## nickel diantimonide (NiSb2) in Pnnm
r2SCAN+rVV10 results
volume per atom: 21 Å³ per atom
experimental value: volume 20.95 Å³/atom (diffraction)